Relaxed structures from a DFT study of Li on Y's site in Y3Al5O12 (Ia-3d)

They can include metastable forms and reference structures, such as a clean host or a free molecule. Learned potentials proposed many of the starting structures, and made any amorphous part.

A periodic cell (Al20LiO48Y11, charge -2), relaxed in r2SCAN:
80
Lattice="6.0052 6.0052 -6.0052 6.0052 6.0052 6.0052 6.0052 -6.0052 -6.0052" pbc="T T T"
O 11.637 0.645 -10.259
Al 10.598 -0.001 -9.012
O 13.23 2.531 -8.625
O 9.402 1.205 -8.424
Al 12.011 3.024 -7.5
O 8.409 3.343 -7.234
O 7.8 -0.372 -6.624
O 6.62 -4.211 -6.399
O 11.398 1.8 -6.378
O 12.611 4.227 -6.348
Al 9.017 -1.509 -6.021
Y 9.022 1.494 -6.011
Al 9.01 4.493 -6.03
Y 15.027 4.511 -6.006
Al 6.03 6.003 -5.974
O 6.607 1.776 -5.668
O 7.792 5.619 -5.538
O 10.227 -0.376 -5.408
O 13.805 6.374 -5.391
O 8.398 -2.613 -4.8
O 14.414 2.66 -4.784
O 9.623 3.371 -4.806
Y 6.024 -3.069 -4.478
Al 6.007 2.981 -4.517
Y 11.998 3.005 -4.502
O 6.385 -0.583 -4.221
O 12.359 0.619 -4.207
O 11.62 5.418 -4.212
O 8.663 1.2 -3.626
O 15.407 4.798 -3.594
O 9.378 7.25 -3.646
O 4.777 2.392 -3.385
O 7.223 3.474 -3.39
O 13.222 8.391 -3.375
Y 4.506 -0.001 -3.005
Al 7.521 0 -3.005
Y 10.509 -0.001 -3.006
Al 3.009 3.005 -2.997
Al 8.984 3.035 -3.006
Li 7.522 6.013 -2.984
Al 10.424 6.004 -3.006
Y 13.515 6.005 -3.006
Al 8.986 8.974 -3.005
O 4.777 -2.393 -2.627
O 10.794 2.402 -2.632
O 13.221 3.619 -2.637
O 8.663 -1.2 -2.385
O 2.627 1.214 -2.424
O 9.38 4.758 -2.362
O 6.383 0.582 -1.79
O 5.631 5.36 -1.757
O 11.619 6.59 -1.799
Al 12.005 3.014 -1.5
Y 6.024 3.065 -1.531
Y 11.998 9.004 -1.511
O 8.398 2.611 -1.211
O 3.592 3.347 -1.215
O 9.624 8.638 -1.205
O 4.233 -0.379 -0.613
O 10.229 0.374 -0.602
O 7.792 6.39 -0.482
O 11.424 4.213 -0.35
Y 8.992 4.53 -0.067
Al 6.002 0.009 0.001
Al 9.016 1.505 0.01
Al 6.03 6.006 -0.037
Al 12.007 5.995 -0.007
Al 9.009 7.515 0.017
Y 2.985 1.472 0.062
O 5.417 1.789 0.344
O 6.621 4.209 0.388
O 11.398 10.209 0.366
O 10.237 6.383 0.607
O 9.597 2.655 1.209
Al 6.001 2.988 1.493
O 8.631 4.789 2.417
O 4.789 3.6 2.624
Al 9.014 2.998 2.99
Al 7.495 6.004 2.999
O 6.352 5.384 4.199

A periodic cell (Al20LiO48Y11, atomic moments summing to 1.7 μB), relaxed in r2SCAN with forces of up to 0.13 eV/Å left:
80
Lattice="6.0052 6.0052 -6.0052 6.0052 6.0052 6.0052 6.0052 -6.0052 -6.0052" pbc="T T T"
O 11.605 0.635 -10.265
Al 10.542 -0.019 -9.002
Al 9.016 2.993 -9.009
Al 14.986 2.992 -8.998
O 13.225 2.464 -8.629
O 9.396 1.202 -8.415
Al 12.005 3.016 -7.503
O 8.413 3.346 -7.231
O 7.792 -0.375 -6.619
O 6.597 -4.212 -6.381
O 11.404 1.791 -6.38
O 12.61 4.223 -6.364
Al 9.013 -1.508 -6.021
Y 9.012 1.489 -6.018
Al 9.013 4.487 -6.02
Y 15.013 4.5 -6.01
O 6.601 1.78 -5.662
O 7.759 5.618 -5.55
O 10.238 -0.378 -5.433
O 13.802 6.372 -5.4
O 8.406 -2.631 -4.798
O 14.414 2.647 -4.787
O 9.621 3.369 -4.799
Y 6.043 -2.987 -4.495
Al 6.002 2.991 -4.521
Y 12.014 3.005 -4.509
O 6.379 -0.603 -4.226
O 12.365 0.617 -4.212
O 11.631 5.405 -4.223
O 8.663 1.183 -3.628
O 15.394 4.789 -3.608
O 9.359 7.215 -3.623
O 4.788 2.397 -3.382
O 7.252 3.466 -3.392
O 13.226 8.397 -3.379
Y 4.502 0.002 -3.006
Al 7.511 -0.007 -3.007
Y 10.513 -0.023 -3.027
Al 3.007 3 -3.004
Al 8.992 2.982 -3.025
Al 10.482 6.015 -3.024
Y 13.513 6.001 -3.008
O 4.788 -2.394 -2.638
O 10.782 2.417 -2.635
O 13.222 3.611 -2.639
Li 7.491 6.425 -2.586
O 8.651 -1.21 -2.392
O 2.628 1.21 -2.405
O 9.425 4.745 -2.373
O 6.38 0.598 -1.796
O 5.661 5.387 -1.798
O 11.626 6.602 -1.803
Y 6.031 3.025 -1.526
Al 12.008 3.011 -1.504
Y 12.005 8.998 -1.512
O 8.416 2.632 -1.21
O 3.608 3.36 -1.222
O 9.616 8.634 -1.214
O 4.22 -0.377 -0.608
O 10.232 0.369 -0.591
O 7.795 6.385 -0.539
O 11.389 4.227 -0.385
Al 6.003 0.004 -0.007
Y 2.981 1.48 0.014
Al 9.011 1.501 0.004
Y 8.972 4.518 0.016
Al 6.032 6.016 -0.013
Al 12.004 6.006 -0.011
Al 9.015 7.512 0.012
O 5.4 1.784 0.354
O 6.608 4.213 0.371
O 11.398 10.218 0.366
O 10.228 6.373 0.607
O 9.63 2.618 1.224
Al 6.003 2.988 1.489
O 8.635 4.785 2.397
O 4.774 3.574 2.62
Al 7.504 6.004 2.992
O 6.352 5.38 4.183
Al 6.013 5.989 5.984

A periodic cell (Al20LiO48Y11, charge +2, atomic moments summing to 1.7 μB), relaxed in r2SCAN with forces of up to 0.38 eV/Å left:
80
Lattice="6.0052 6.0052 -6.0052 6.0052 6.0052 6.0052 6.0052 -6.0052 -6.0052" pbc="T T T"
O 11.663 0.565 -10.23
Al 8.992 -2.994 -8.957
Al 10.538 -0.06 -9.027
Al 9.036 2.963 -9.021
O 13.203 2.482 -8.634
O 9.417 1.18 -8.421
Al 11.991 3.003 -7.501
O 8.44 3.342 -7.248
O 7.798 -0.4 -6.643
O 11.429 1.762 -6.378
O 12.585 4.209 -6.352
O 6.591 -4.227 -6.338
Y 9.022 1.468 -6.05
Y 14.959 4.519 -6.06
Al 9.015 -1.511 -6.011
Al 9.035 4.433 -5.998
Al 12 5.992 -5.988
Al 17.951 5.957 -5.985
O 6.679 1.755 -5.708
O 7.7 5.514 -5.541
O 10.245 -0.383 -5.433
O 13.782 6.382 -5.406
Al 5.297 2.439 -4.897
O 8.379 -2.606 -4.798
O 14.439 2.654 -4.786
O 9.615 3.318 -4.758
Y 6.033 -2.993 -4.476
Y 12.052 2.979 -4.496
O 6.33 -0.59 -4.235
O 12.377 0.59 -4.202
O 11.605 5.401 -4.216
O 9.293 7.232 -3.674
O 8.602 1.228 -3.602
O 15.374 4.761 -3.594
O 13.251 8.392 -3.397
O 4.835 2.392 -3.253
Al 10.477 6.134 -3.083
Al 8.97 -3.012 -3.019
Y 10.514 -0.065 -3.026
Al 7.482 -0.018 -3.018
Al 9.17 2.846 -2.992
O 8.085 4.571 -3.04
Y 13.517 5.985 -3.023
Y 4.494 -0.053 -2.894
Li 7.452 6.531 -2.852
O 4.772 -2.397 -2.629
O 10.85 2.341 -2.611
O 13.223 3.598 -2.61
O 8.641 -1.201 -2.426
O 2.636 1.211 -2.381
O 9.393 4.748 -2.408
O 6.381 0.581 -1.77
O 5.634 5.302 -1.783
O 11.602 6.599 -1.818
Y 12.085 9.036 -1.559
Y 6.028 2.953 -1.474
Al 12.021 3.004 -1.466
O 8.419 2.646 -1.259
O 9.569 8.638 -1.265
O 3.628 3.356 -1.194
O 4.191 -0.381 -0.569
O 10.216 0.348 -0.6
O 7.809 6.321 -0.542
O 11.322 4.259 -0.397
Al 12.053 5.984 -0.057
Al 8.915 7.548 -0.069
Y 2.955 1.501 0.048
Al 9.003 1.489 -0.008
Al 6.045 5.996 0.01
Y 8.96 4.502 0.07
O 11.259 10.057 0.349
O 5.398 1.785 0.352
O 6.625 4.188 0.367
O 10.349 6.759 0.661
O 9.622 2.615 1.202
Al 6.008 2.983 1.495
O 8.658 4.803 2.361
O 4.8 3.599 2.622
Al 7.519 6.012 3.002
O 6.394 5.376 4.234

A periodic cell (Al20LiO48Y11, charge +4), relaxed in r2SCAN with forces of up to 0.41 eV/Å left:
80
Lattice="6.0052 6.0052 -6.0052 6.0052 6.0052 6.0052 6.0052 -6.0052 -6.0052" pbc="T T T"
O 11.678 0.587 -10.237
Al 8.995 -2.995 -8.96
Al 10.579 -0.061 -9.025
Al 9.046 2.955 -9.022
O 13.219 2.483 -8.611
O 9.44 1.169 -8.413
Al 11.986 3 -7.482
O 8.46 3.332 -7.254
O 7.79 -0.396 -6.645
O 6.596 -4.208 -6.354
O 11.428 1.749 -6.373
O 12.579 4.214 -6.345
Y 14.937 4.525 -6.065
Al 9.009 -1.512 -6.015
Y 9.03 1.461 -6.033
Al 9.028 4.435 -5.993
Al 11.996 6 -5.988
Al 17.963 5.997 -5.983
O 6.692 1.766 -5.706
O 7.695 5.516 -5.568
O 10.241 -0.395 -5.417
O 13.781 6.385 -5.404
Al 5.298 2.418 -4.887
O 8.372 -2.609 -4.799
O 14.431 2.668 -4.779
O 9.623 3.314 -4.764
Y 6.034 -2.985 -4.487
Y 12.041 2.982 -4.489
O 6.327 -0.592 -4.238
O 12.381 0.586 -4.202
O 11.599 5.402 -4.201
O 9.289 7.245 -3.679
O 8.605 1.223 -3.606
O 15.395 4.768 -3.602
O 13.259 8.376 -3.394
O 4.832 2.397 -3.245
O 8.085 4.562 -3.078
Al 10.464 6.137 -3.075
Al 8.982 -2.998 -3.043
Y 10.501 -0.052 -3.016
Al 7.481 -0.015 -3.023
Al 9.161 2.847 -2.998
Y 13.525 5.987 -3.017
Li 7.415 6.495 -2.958
Y 4.499 -0.053 -2.89
O 4.782 -2.406 -2.624
O 10.845 2.351 -2.611
O 13.229 3.617 -2.612
O 8.636 -1.208 -2.43
O 2.639 1.214 -2.385
O 9.358 4.769 -2.409
O 6.39 0.585 -1.769
O 5.65 5.285 -1.769
O 11.587 6.612 -1.805
Y 12.149 9.066 -1.551
Y 6.041 2.97 -1.474
Al 12.018 3.021 -1.476
O 8.427 2.648 -1.263
O 9.521 8.62 -1.275
O 3.615 3.357 -1.201
O 4.201 -0.393 -0.569
O 10.223 0.346 -0.608
O 7.793 6.317 -0.495
O 11.313 4.267 -0.399
Y 2.95 1.487 0.028
Al 9.007 1.488 -0.015
Al 6.02 5.966 0.005
Al 12.054 5.987 -0.048
Al 8.906 7.543 -0.037
Y 8.951 4.488 0.071
O 11.218 10.032 0.338
O 5.387 1.777 0.359
O 6.628 4.18 0.389
O 10.36 6.781 0.665
O 9.622 2.609 1.208
Al 6.004 2.969 1.501
O 8.669 4.795 2.364
O 4.802 3.586 2.642
Al 7.533 6.009 2.997
O 6.407 5.382 4.233

A periodic cell (Al20LiO48Y11, charge -1, atomic moments summing to 0.9 μB), relaxed in r2SCAN with forces of up to 0.11 eV/Å left:
80
Lattice="6.0052 6.0052 -6.0052 6.0052 6.0052 6.0052 6.0052 -6.0052 -6.0052" pbc="T T T"
O 11.61 0.661 -10.273
Al 10.582 -0.008 -9.018
O 13.232 2.47 -8.617
O 9.403 1.2 -8.422
Al 12.005 3.018 -7.502
O 8.413 3.341 -7.235
O 7.795 -0.372 -6.623
O 6.61 -4.209 -6.4
O 11.4 1.793 -6.379
O 12.612 4.222 -6.36
Al 9.009 -1.51 -6.02
Y 9.018 1.489 -6.017
Al 9.017 4.484 -6.029
Y 15.02 4.506 -6.005
Al 6.011 6.006 -5.993
O 6.601 1.776 -5.668
O 7.772 5.616 -5.579
O 10.231 -0.382 -5.417
O 13.803 6.37 -5.394
O 8.395 -2.621 -4.797
O 14.413 2.65 -4.788
O 9.623 3.368 -4.803
Y 6.024 -3.04 -4.492
Al 5.998 2.983 -4.525
Y 12.005 3.006 -4.506
O 6.38 -0.592 -4.224
O 12.367 0.613 -4.215
O 11.621 5.411 -4.219
O 8.662 1.192 -3.626
O 15.406 4.793 -3.6
O 9.374 7.237 -3.641
O 4.78 2.394 -3.386
O 7.242 3.439 -3.396
O 13.223 8.392 -3.376
Y 4.506 0.001 -3.005
Al 7.513 -0.003 -3.008
Y 10.511 -0.009 -3.016
Al 3.007 3.004 -3
Al 8.998 3.015 -3.008
Al 10.442 5.998 -3.013
Y 13.515 6.002 -3.009
Al 8.987 8.988 -3.004
O 4.785 -2.395 -2.632
O 10.791 2.4 -2.636
O 13.221 3.617 -2.641
Li 7.489 6.401 -2.608
O 8.65 -1.212 -2.395
O 2.627 1.213 -2.416
O 9.416 4.739 -2.348
O 6.382 0.589 -1.792
O 5.645 5.37 -1.774
O 11.618 6.593 -1.804
Y 6.027 3.047 -1.528
Al 12.005 3.015 -1.507
Y 12.003 8.999 -1.514
O 8.402 2.615 -1.209
O 3.597 3.356 -1.219
O 9.619 8.636 -1.212
O 4.23 -0.382 -0.611
O 10.225 0.37 -0.609
O 7.79 6.395 -0.532
O 11.412 4.217 -0.361
Al 6.003 0.006 -0.003
Y 2.983 1.478 0.036
Al 9.013 1.5 0.008
Y 8.988 4.517 -0.035
Al 6.024 6.004 -0.024
Al 12.004 5.998 -0.011
Al 9.014 7.514 0.013
O 5.41 1.787 0.348
O 6.618 4.214 0.383
O 11.396 10.213 0.363
O 10.23 6.378 0.606
O 9.605 2.643 1.212
Al 6.005 2.987 1.49
O 8.635 4.787 2.407
O 4.781 3.587 2.619
Al 9.016 2.992 2.993
Al 7.502 6.003 2.997
O 6.35 5.38 4.19

A periodic cell (Al20LiO48Y11, charge +1, atomic moments summing to 0.9 μB), relaxed in r2SCAN with forces of up to 0.16 eV/Å left:
80
Lattice="6.0052 6.0052 -6.0052 6.0052 6.0052 6.0052 6.0052 -6.0052 -6.0052" pbc="T T T"
O 11.674 0.653 -10.256
Al 10.609 -0.005 -9.019
O 13.274 2.494 -8.637
O 9.434 1.205 -8.423
Al 12.021 3.033 -7.516
O 8.429 3.339 -7.244
O 7.818 -0.4 -6.586
O 6.618 -4.196 -6.42
O 11.418 1.802 -6.392
O 12.625 4.246 -6.387
Al 9.047 -1.525 -5.98
Al 6.028 -0.003 -5.998
Y 9.039 1.474 -6.033
Al 9.045 4.471 -6.039
Y 15.032 4.532 -5.985
O 6.615 1.78 -5.665
O 7.754 5.609 -5.64
O 10.25 -0.383 -5.375
O 13.813 6.41 -5.427
O 8.502 -2.742 -4.759
O 14.43 2.667 -4.804
O 9.628 3.379 -4.801
Y 6.026 -3.037 -4.507
Al 5.994 2.988 -4.527
Y 12.05 2.998 -4.529
O 6.408 -0.61 -4.22
O 12.368 0.633 -4.197
O 11.702 5.392 -4.244
O 8.673 1.206 -3.65
O 15.436 4.813 -3.63
O 4.78 2.402 -3.385
O 7.234 3.457 -3.404
O 13.238 8.401 -3.381
O 8.943 6.074 -3.234
Al 8.957 2.955 -3.073
Al 3.033 -3.011 -3.012
Y 4.524 0.01 -3.036
Al 7.499 0.065 -3.01
Y 10.531 0.064 -2.999
Al 15.037 3.031 -3.034
Al 10.682 5.89 -2.969
Y 13.612 6.023 -3.02
Al 8.937 -2.781 -2.917
O 4.806 -2.388 -2.652
O 10.779 2.472 -2.658
O 13.242 3.632 -2.652
Li 7.248 6.492 -2.469
O 8.651 -1.1 -2.361
O 2.636 1.227 -2.426
O 9.361 4.83 -2.415
O 6.374 0.656 -1.795
O 5.659 5.392 -1.762
O 11.694 6.622 -1.803
Al 12.016 3.035 -1.523
Y 6.037 3.08 -1.536
Y 12.037 9.011 -1.506
O 9.589 8.636 -1.262
O 8.455 2.692 -1.234
O 3.605 3.385 -1.24
O 4.222 -0.37 -0.634
O 10.241 0.398 -0.617
O 7.783 6.386 -0.498
O 11.389 4.244 -0.402
Y 2.968 1.498 -0.174
Al 6.017 0.023 -0.028
Al 11.984 0.012 0.012
Al 9.03 1.537 -0.021
Al 6.025 6.006 0.005
Al 9.012 7.521 -0.009
Y 8.955 4.541 0.066
O 5.324 1.761 0.411
O 6.603 4.2 0.405
O 11.395 10.221 0.354
O 10.242 6.393 0.593
O 9.629 2.642 1.216
Al 5.984 2.976 1.508
O 8.651 4.798 2.397
O 4.746 3.524 2.654
Al 7.516 6.009 2.982
O 6.384 5.388 4.196

A periodic cell (Al20LiO48Y11, charge +1, atomic moments summing to 2.6 μB), relaxed in r2SCAN with forces of up to 0.21 eV/Å left:
80
Lattice="6.0052 6.0052 -6.0052 6.0052 6.0052 6.0052 6.0052 -6.0052 -6.0052" pbc="T T T"
O 11.587 0.635 -10.258
Al 10.522 -0.028 -8.983
Al 9.017 2.989 -9.01
Al 14.989 3.002 -8.993
O 13.231 2.46 -8.629
O 9.391 1.201 -8.41
Al 12.002 3.012 -7.507
O 8.411 3.348 -7.237
O 7.793 -0.381 -6.617
O 6.598 -4.222 -6.37
O 11.406 1.787 -6.383
O 12.608 4.224 -6.373
Al 9.017 -1.506 -6.016
Y 9.013 1.488 -6.035
Al 9.025 4.471 -6.026
Y 15.007 4.504 -6.005
O 6.602 1.772 -5.668
O 7.741 5.586 -5.531
O 10.238 -0.372 -5.426
O 13.798 6.377 -5.41
O 8.415 -2.634 -4.794
O 14.416 2.644 -4.786
O 9.623 3.363 -4.797
Y 6.054 -2.967 -4.488
Al 5.974 2.975 -4.549
Y 12.021 3.006 -4.51
O 6.379 -0.608 -4.227
O 12.369 0.609 -4.21
O 11.636 5.399 -4.225
O 8.633 1.202 -3.622
O 15.394 4.786 -3.609
O 9.358 7.207 -3.618
O 4.797 2.4 -3.375
O 7.266 3.45 -3.433
O 13.226 8.399 -3.384
Y 4.512 0.001 -3.003
Al 7.494 -0.01 -2.999
Y 10.513 -0.013 -3.02
Al 3.008 3.001 -3.003
Al 9.023 2.988 -3.024
Al 10.501 6.019 -3.028
Y 13.515 5.999 -3.012
O 4.788 -2.393 -2.642
O 10.786 2.414 -2.632
O 13.226 3.603 -2.635
Li 7.494 6.449 -2.549
O 8.651 -1.198 -2.396
O 2.635 1.21 -2.4
O 9.414 4.771 -2.38
O 6.374 0.611 -1.788
O 5.686 5.392 -1.819
O 11.633 6.602 -1.805
Y 6.02 3.016 -1.511
Al 12.014 3.005 -1.5
Y 12.005 8.982 -1.515
O 8.416 2.644 -1.224
O 3.616 3.362 -1.219
O 9.614 8.638 -1.214
O 4.207 -0.37 -0.605
O 10.234 0.375 -0.595
O 7.791 6.387 -0.529
O 11.387 4.222 -0.387
Al 6 0.002 -0.003
Y 2.978 1.487 0.006
Al 9.004 1.504 -0.006
Y 8.967 4.522 0.019
Al 6.026 6.015 -0.013
Al 12.005 6.002 -0.015
Al 9.022 7.513 0.012
O 5.386 1.784 0.363
O 6.599 4.213 0.368
O 11.395 10.224 0.357
O 10.229 6.37 0.61
O 9.64 2.608 1.22
Al 5.998 2.992 1.494
O 8.641 4.782 2.389
O 4.772 3.582 2.626
Al 7.517 6.006 2.985
O 6.373 5.386 4.189
Al 5.997 5.986 5.976

A periodic cell (Al20LiO48Y11, charge +3, atomic moments summing to 2.6 μB), relaxed in r2SCAN with forces of up to 0.21 eV/Å left:
80
Lattice="6.0052 6.0052 -6.0052 6.0052 6.0052 6.0052 6.0052 -6.0052 -6.0052" pbc="T T T"
O 11.697 0.557 -10.263
Al 10.569 -0.058 -9.054
Al 8.999 -2.984 -8.964
Al 9.077 2.948 -9.038
O 13.246 2.47 -8.578
O 9.452 1.178 -8.432
Al 11.987 3.002 -7.465
O 8.496 3.342 -7.249
O 7.811 -0.394 -6.661
O 6.616 -4.159 -6.351
O 11.432 1.755 -6.359
O 12.57 4.223 -6.338
Y 14.894 4.519 -6.051
Al 9.023 -1.508 -6.037
Y 9.055 1.463 -6.029
Al 9.044 4.436 -5.979
Al 11.998 6.008 -5.972
O 6.718 1.744 -5.69
O 7.636 5.468 -5.581
O 10.244 -0.4 -5.415
O 13.788 6.399 -5.401
Al 5.265 2.311 -4.909
O 8.376 -2.599 -4.822
O 14.383 2.648 -4.753
O 9.615 3.329 -4.742
Y 6.038 -2.947 -4.481
Y 12.036 2.985 -4.487
O 6.327 -0.576 -4.24
O 12.373 0.578 -4.192
O 11.614 5.418 -4.198
O 9.277 7.234 -3.696
O 8.616 1.232 -3.589
O 15.396 4.767 -3.617
O 13.292 8.39 -3.412
O 4.839 2.374 -3.26
Al 8.994 -2.981 -3.112
Al 10.476 6.157 -3.08
Y 10.511 -0.066 -3.011
Al 7.484 -0.003 -3.019
Al 9.172 2.851 -2.98
O 8.092 4.594 -3.022
Y 13.54 5.996 -3.022
Y 4.504 -0.054 -2.861
Li 7.502 6.531 -2.799
O 4.811 -2.403 -2.632
O 10.854 2.356 -2.596
O 13.232 3.63 -2.617
O 8.642 -1.204 -2.452
O 2.642 1.215 -2.377
O 9.39 4.762 -2.402
O 6.389 0.581 -1.758
O 5.64 5.294 -1.787
O 11.593 6.656 -1.811
Y 6.03 2.957 -1.472
Al 12.028 3.055 -1.483
Y 12.245 9.064 -1.535
O 8.421 2.648 -1.256
O 9.268 8.569 -1.314
O 3.637 3.352 -1.204
O 4.188 -0.377 -0.552
O 10.225 0.347 -0.591
O 7.779 6.285 -0.533
O 11.332 4.283 -0.393
Al 12.078 5.986 -0.077
Al 11.976 0.144 -0.042
Y 2.98 1.5 0.021
Al 9.013 1.502 -0.005
Al 6.029 5.974 0.025
Al 8.83 7.503 0.028
Y 8.949 4.485 0.064
O 10.995 9.779 0.169
O 5.384 1.787 0.363
O 6.613 4.179 0.387
O 10.325 6.75 0.636
O 9.665 2.622 1.192
Al 6.012 2.969 1.513
O 8.672 4.802 2.371
O 4.818 3.56 2.691
Al 7.53 6.017 3.001
O 6.407 5.412 4.26

A periodic cell (Al20LiO48Y11, atomic moments summing to 1.7 μB), relaxed in r2SCAN with forces of up to 0.19 eV/Å left:
80
Lattice="6.0052 6.0052 -6.0052 6.0052 6.0052 6.0052 6.0052 -6.0052 -6.0052" pbc="T T T"
O 11.683 0.608 -10.211
Al 10.569 -0.03 -9.002
Al 9.044 2.976 -8.991
O 13.255 2.462 -8.613
O 9.424 1.183 -8.4
Al 12.035 2.996 -7.484
O 8.444 3.324 -7.21
O 7.823 -0.397 -6.6
O 6.628 -4.232 -6.354
O 11.432 1.768 -6.364
O 12.643 4.198 -6.34
Al 9.041 -1.533 -6.004
Al 6.027 -0.016 -5.998
Y 9.043 1.47 -6.002
Al 9.047 4.467 -6.003
Y 15.048 4.478 -5.99
Al 6.051 5.971 -5.984
Al 12.04 5.983 -5.991
O 6.633 1.76 -5.638
O 7.803 5.597 -5.521
O 10.269 -0.402 -5.418
O 13.832 6.349 -5.379
O 8.441 -2.656 -4.78
O 14.444 2.621 -4.773
O 9.654 3.346 -4.779
Y 6.063 -3.012 -4.469
Al 6.036 2.972 -4.497
Y 12.048 2.976 -4.494
O 6.407 -0.626 -4.209
O 12.394 0.593 -4.189
O 11.66 5.384 -4.202
O 8.692 1.159 -3.612
O 15.424 4.768 -3.593
O 9.357 7.179 -3.593
O 4.822 2.373 -3.36
O 7.286 3.453 -3.363
O 13.255 8.375 -3.359
Y 4.53 -0.022 -2.985
Al 7.542 -0.034 -2.99
Y 10.546 -0.045 -2.993
Al 9.024 2.95 -3.006
Al 3.039 2.977 -2.99
Al 10.511 6.007 -3.009
Y 13.544 5.982 -2.99
Al 9.013 8.977 -2.972
Li 7.549 6.48 -2.822
O 4.814 -2.414 -2.614
O 10.817 2.391 -2.613
O 13.252 3.588 -2.622
O 8.688 -1.228 -2.372
O 2.66 1.192 -2.383
O 9.486 4.703 -2.349
O 6.413 0.572 -1.778
O 5.639 5.34 -1.755
O 11.657 6.584 -1.784
Y 6.066 2.977 -1.499
Al 12.043 2.986 -1.482
Y 12.039 8.983 -1.49
O 8.449 2.606 -1.19
O 3.642 3.343 -1.21
O 9.648 8.615 -1.195
O 4.257 -0.401 -0.591
O 10.268 0.348 -0.562
O 7.816 6.355 -0.531
O 11.416 4.208 -0.372
Y 3.015 1.453 0.036
Al 9.044 1.477 0.028
Y 8.992 4.497 0.041
Al 6.066 5.996 0.012
Al 9.037 7.486 0.019
O 5.428 1.757 0.377
O 6.635 4.188 0.389
O 11.434 10.196 0.391
O 10.253 6.351 0.621
O 9.655 2.605 1.241
Al 6.032 2.964 1.51
O 8.661 4.767 2.422
O 4.805 3.551 2.641
Al 7.532 5.985 3.02
O 6.382 5.362 4.212

A periodic cell (Al20LiO48Y11, atomic moments summing to 1.7 μB), relaxed in r2SCAN with forces of up to 0.19 eV/Å left:
80
Lattice="6.0052 6.0052 -6.0052 6.0052 6.0052 6.0052 6.0052 -6.0052 -6.0052" pbc="T T T"
O 11.679 0.611 -10.205
Al 10.532 -0.003 -9.038
Al 9.018 2.988 -9.002
O 13.23 2.46 -8.64
O 9.392 1.194 -8.412
Al 12.015 2.997 -7.507
O 8.414 3.343 -7.223
O 7.793 -0.387 -6.613
O 6.598 -4.22 -6.378
O 11.412 1.776 -6.376
O 12.621 4.204 -6.363
Al 9.014 -1.521 -6.02
Y 9.016 1.483 -6.019
Al 9.013 4.487 -6.01
Y 15.024 4.49 -6.004
Al 6.04 5.977 -5.986
Al 12.014 5.988 -6.009
O 6.606 1.769 -5.648
O 7.793 5.625 -5.504
O 10.249 -0.391 -5.442
O 13.807 6.362 -5.399
O 8.414 -2.641 -4.799
O 14.418 2.625 -4.788
O 9.62 3.352 -4.796
Y 6.032 -3.014 -4.486
Al 6.015 2.99 -4.509
Y 12.012 3 -4.509
O 6.378 -0.622 -4.228
O 12.367 0.609 -4.19
O 11.639 5.394 -4.217
O 8.662 1.165 -3.631
O 15.395 4.783 -3.61
O 9.345 7.193 -3.617
O 4.801 2.382 -3.374
O 7.25 3.488 -3.367
O 13.228 8.39 -3.376
Li 7.493 6.441 -3.104
Y 4.515 -0.013 -2.999
Al 7.514 -0.029 -3.011
Y 10.512 -0.032 -2.996
Al 3.019 2.991 -3.01
Al 8.981 2.952 -3.032
Al 10.497 6.03 -3.03
Y 13.514 5.995 -3.003
Al 8.985 8.982 -2.99
O 4.788 -2.402 -2.631
O 10.778 2.418 -2.631
O 13.231 3.592 -2.637
O 8.657 -1.222 -2.388
O 2.64 1.205 -2.396
O 9.466 4.718 -2.372
O 6.392 0.583 -1.792
O 5.578 5.349 -1.753
O 11.632 6.596 -1.799
Y 6.055 2.967 -1.514
Al 12.013 3 -1.502
Y 12.014 8.991 -1.5
O 8.425 2.613 -1.208
O 3.631 3.367 -1.231
O 9.619 8.625 -1.213
O 4.232 -0.389 -0.61
O 10.248 0.357 -0.578
O 7.782 6.355 -0.533
O 11.384 4.219 -0.391
Y 2.985 1.467 0.023
Al 9.026 1.487 0.012
Y 8.963 4.499 0.025
Al 6.044 6.014 0.019
Al 12.002 5.999 -0.008
Al 9.007 7.494 -0.005
O 5.406 1.765 0.363
O 6.603 4.199 0.376
O 11.408 10.206 0.371
O 10.22 6.357 0.605
O 9.623 2.621 1.227
Al 5.999 2.977 1.498
O 8.635 4.78 2.405
O 4.778 3.571 2.63
Al 7.508 5.997 3.015
O 6.357 5.373 4.203
